Calculated properties

F₆LiRb₂Rh [P3̄m1, trigonal] | PET-MAD-S 1.6 (machine-learned potential) (remark: without LO-TO splitting) | ω_max(Γ): 564 cm⁻¹
CaIn [Pm-3m] | SCAN | DOS near EF (about ±0.2 eV): 0.445 states/eV per atom | mean Fermi velocity ⟨vF⟩: 9.640 10⁵ m/s
MoN₃W₂ [Amm2, orthorhombic], biaxially strained by -3% in the (010) plane | BLYP | DOS near EF (about ±0.2 eV): 0.540 states/eV per atom | ΔE vs. the undeformed cell: 42.72 meV per atom | mean in-plane stress (negative in compression): -22.12 GPa
MoS₄Ta, 2D slab | GGA-PBE | work function Φ: 5.97 eV
Mn₃NRh [Pm3̄m, cubic], at 12 GPa | PBE+rVV10L (remark: without LO-TO splitting) | ω_max(Γ): 650 cm⁻¹
HfMo₂S₈Sn [C2/m, monoclinic] | GGA-PBE | V/N: 21.8 Å³/atom
rock-salt indium(III) nitride [Fm3̄m, cubic], biaxially strained by -0.75% in the (001) plane | GGA-PBEsol (remark: without LO-TO splitting) | ω_max(Γ): 305 cm⁻¹ [experiment: InN (F-43m): highest zone-centre phonon = 457 cm⁻¹ (film, Raman scattering)]
L12 Ir₃Zr [Pm3̄m, cubic] | GGA-PBE | lowest zone-centre optic mode frequency (negative when imaginary): 135.3 cm⁻¹
ordered ZnSe₀.₅Te₀.₅ [P3m1, trigonal] | GGA-PBE | stiffness matrix element C13: 26.69 GPa | stiffness matrix element C33: 99.26 GPa | stiffness matrix element C44: 20.02 GPa | Poisson's ratio (Hill): 0.291 | longitudinal wave speed cL in a polycrystal: 3.909 km/s | vt (polycrystal): 2.124 km/s
C₂CrHf₃N₂ [P4mm, tetragonal], biaxially strained by +1% in the (001) plane | GGA-PBE | DOS near EF (about ±0.2 eV): 0.241 states/eV per atom | spin polarisation in the vicinity of the Fermi level: 21.70 % | largest single-site spin moment (m_max): 2.754 μB | mean in-plane stress (negative in compression): 5.186 GPa
ordered AlTe₀.₅Se₀.₂₅S₀.₂₅ [P3m1, trigonal], (0001) biaxial strain, ε∥ = +3%, ε⊥ = 0 | PBE+D3(BJ) | ΔE vs. the undeformed cell: 14.39 meV per atom | mean in-plane stress (negative in compression): 2.761 GPa
CuAu-ordered Ga₀.₅Al₀.₅N [P4̄m2, tetragonal] | mBJ | calculated Eg (direct): 3.947 eV